DFT results

## Y2AsPSe8 (space group I-4m2)
DFT (PBEsol) results
remark: doubtful
density of states N(E) averaged over approximately EF ± 0.4 eV: 0.264 states/eV per atom

## ZrTi3V2N6 (space group Pmm2), +0.8% biaxial strain in the (001) plane
DFT (PBEsol) results
density of states N(E) averaged over approximately EF ± 0.4 eV: 0.587 states/eV per atom
total energy per atom referenced to zero strain: 2.149 meV atom⁻¹
direction-averaged in-plane stress σip (positive for tension): 4.568 GPa

## HfNbC2 (space group Fmmm)
r2SCAN meta-GGA results
density of states N(E) averaged over approximately EF ± 0.4 eV: 0.269 states/eV per atom

## MnPtSb (space group P-43m)
DFT (PBEsol) results
remark: doubtful
density of states N(E) averaged over approximately EF ± 0.4 eV: 0.590 states/eV per atom

## CrN (space group I4/mmm), +2% strain along [001], no Poisson relaxation
r2SCAN+rVV10 results
remark: doubtful
density of states N(E) averaged over approximately EF ± 0.4 eV: 0.136 states/eV per atom

## Al5InN4As2 (space group Cm), +2.4% strain along [001], no Poisson relaxation
RPBE results
density of states N(E) averaged over approximately EF ± 0.4 eV: 0.054 states/eV per atom

## FeVO4 (space group F222), with the lattice vectors of FeNbO4
DFT (PBE) results
density of states N(E) averaged over approximately EF ± 0.4 eV: 0.162 states/eV per atom
maximum spin magnetic moment on a single atom: 3.581 Bohr magnetons
experiment: unstrained FeVO4 (P-1): ordered moment = 4.51 μB (for Fe, the largest of three sites, along the ellipse's major axis, at 2 K, by neutron diffraction)

## Ta6AlGeC4 (space group P-6m2)
LAK results
density of states N(E) averaged over approximately EF ± 0.4 eV: 0.291 states/eV per atom

## Hf2Ti5IrSi8 (space group Pm), +1.2% equibiaxial strain in (010)
r2SCAN meta-GGA results
density of states N(E) averaged over approximately EF ± 0.4 eV: 0.455 states/eV per atom
total energy per atom referenced to zero strain: 3.566 meV atom⁻¹
direction-averaged in-plane stress σip (positive for tension): 3.110 GPa

## Sn6C5Ge (space group Pmm2)
r2SCAN meta-GGA results
density of states N(E) averaged over approximately EF ± 0.4 eV: 0.056 states/eV per atom

## WRuN2 (space group P3m1)
r2SCAN+D3(BJ)-ATM results
density of states N(E) averaged over approximately EF ± 0.4 eV: 0.487 states/eV per atom

## Co3Ni2Si10 (space group C2/m)
DFT (PBEsol) results
density of states N(E) averaged over approximately EF ± 0.4 eV: 0.212 states/eV per atom